{"compound": "hexagonal rhenium diboride", "space_group": "P6₃/mmc, no. 194", "method": "revTPSS", "elastic constant C33 [GPa]": 1070, "elastic constant C44 [GPa]": 284, "elastic constant C66 [GPa]": 247, "expt.": "C33 1023 GPa (hexagonal ReB2 type, 295 K, resonant ultrasound spectroscopy), C44 269 GPa (hexagonal ReB2 type, 295 K, resonant ultrasound spectroscopy), C66 241 GPa (hexagonal ReB2 type, 295 K, resonant ultrasound spectroscopy)"}
{"compound": "goslarite (ZnSO₄·7H₂O)", "method": "r2SCAN+rVV10", "elastic constant C33 [GPa]": 36.5, "elastic constant C44 [GPa]": 11.9, "elastic constant C66 [GPa]": 19.7}
{"compound": "Rh", "space_group": "Fm-3m", "method": "vdW-DF-cx", "elastic constant C33 [GPa]": 460, "elastic constant C44 [GPa]": 207, "elastic constant C66 [GPa]": 207, "expt.": "C44 184 GPa (fcc, 300 K)"}
{"compound": "zirconium tin carbide MAX phase", "method": "PBE0", "elastic constant C33 [GPa]": 241, "elastic constant C44 [GPa]": 103, "elastic constant C66 [GPa]": 82.5}
{"compound": "akimotoite (magnesium metasilicate)", "space_group": "R-3, no. 148", "method": "r2SCANh", "elastic constant C33 [GPa]": 386, "elastic constant C44 [GPa]": 112, "elastic constant C66 [GPa]": 160, "expt.": "C33 368 GPa (single crystal, Brillouin spectroscopy at room conditions), C44 106 GPa (ilmenite structure, 298 K), C66 152 GPa (ilmenite, single crystal)"}
{"compound": "monticellite (calcium magnesium orthosilicate)", "space_group": "Pnma, no. 62", "method": "optB86b-vdW", "elastic constant C33 [GPa]": 222, "elastic constant C44 [GPa]": 61.0, "elastic constant C66 [GPa]": 49.4}
{"compound": "Rb2CuCl4", "space_group": "Cmce", "method": "r2SCAN0", "elastic constant C33 [GPa]": 30.4, "elastic constant C44 [GPa]": 14.6, "elastic constant C66 [GPa]": 5.6}
{"compound": "Be3Mn4Si3O12S", "space_group": "P-43n", "method": "r2SCAN+D4", "elastic constant C33 [GPa]": 172, "elastic constant C44 [GPa]": 54.6, "elastic constant C66 [GPa]": 54.6}